* M'-YTaO4 (space group P2/c): DFT-PBE volume per atom 12.6 Å^3/atom [expt.: volume = 12.25 Å³/atom (diffraction)]
* Cd4 S1 Te3 (space group Pmm2): Stillinger-Weber (force field) volume per atom 31.5 Å^3/atom
* Mg2Cd2ZnHg3Te8 (space group Cm): DFT-r2SCAN volume per atom 34.1 Å^3/atom
* Al3 As3 In2 P2 (space group R3m): DFT-PBE volume per atom 24.6 Å^3/atom